Computed values

When RbSbB2O6 (Cc) is measured, the volume is 12.67 Å³/atom (293 K, diffraction). With HSE06, we obtain for RbSbB$_{2}$O$_{6}$ [#31] a volume of 13.5 Å^3/atom.